Computed values

| formula | symmetry | method | remark | result | observed |
|---|---|---|---|---|---|
| Na3As | P63/mmc | DFT-HSE06 | - | theoretical smallest direct band-gap energy Eg,dir 0.74 eV | - |
| monoclinic PtPS | P21/c | HSEsol | - | theoretical smallest direct band-gap energy Eg,dir 2.20 eV; crystallographic density Dx 8.33 g/cm3; energy above the lowest-energy combination of other phases 32 meV atom⁻¹ | - |
| orthorhombic CsTl4BrF4 | Cmmm | DFT-HSE06 | - | theoretical smallest direct band-gap energy Eg,dir 3.66 eV | - |
| TiGeSiO6 | Ima2 | DFT-HSE06 | - | theoretical smallest direct band-gap energy Eg,dir 6.06 eV; crystallographic density Dx 2.96 g/cm3 | - |
| Th2O3Se | P4/nmm | DFT-HSE06 | - | theoretical smallest direct band-gap energy Eg,dir 2.07 eV | - |
| monoclinic Nd(OH)2Cl | P21/m | DFT-HSE06 | 4f levels left out | theoretical smallest direct band-gap energy Eg,dir 6.46 eV | - |
| monoclinic SrO | Cm | DFT-HSE06 | - | theoretical smallest direct band-gap energy Eg,dir 2.24 eV | SrO (NaCl type, Fm-3m): smallest direct gap = 5.79 eV (single crystal, 2 K, direct gap at X point) |
| orthorhombic LaMoN3 | Pbcm | DFT-HSE06 | - | theoretical smallest direct band-gap energy Eg,dir 2.08 eV | - |
| trigonal AlMoO4(IO3) | P3 | DFT-HSE06 | - | theoretical smallest direct band-gap energy Eg,dir 5.24 eV | - |
| Li6Ge2O7 | C2/c | DFT-HSE06 | - | theoretical smallest direct band-gap energy Eg,dir 3.83 eV | - |
| trigonal CsAu3Te2 | P-3m1 | HSEsol | - | theoretical smallest direct band-gap energy Eg,dir 2.81 eV; crystallographic density Dx 7.88 g/cm3; energy above the lowest-energy combination of other phases 5 meV atom⁻¹ | - |
| cubic Li2AgSb | F-43m | DFT-HSE06 | - | theoretical smallest direct band-gap energy Eg,dir 0.90 eV | - |
| Na2CdS2 | C2/c | DFT-r2SCAN | - | theoretical smallest direct band-gap energy Eg,dir 2.36 eV | - |
| hexagonal antiperovskite Ba3SbN | P63/mmc | DFT-PBE | - | theoretical smallest direct band-gap energy Eg,dir 0.85 eV | - |
| cubic CoCl2 | Pa-3 | DFT-PBE | - | theoretical smallest direct band-gap energy Eg,dir 0.33 eV | CoCl2 (R-3m): optical gap = 3.35 eV (single crystal, charge-transfer absorption edge) |
| Ni2FeO2(BO3) | Pbam | DFT-r2SCAN | - | theoretical smallest direct band-gap energy Eg,dir 0.99 eV | - |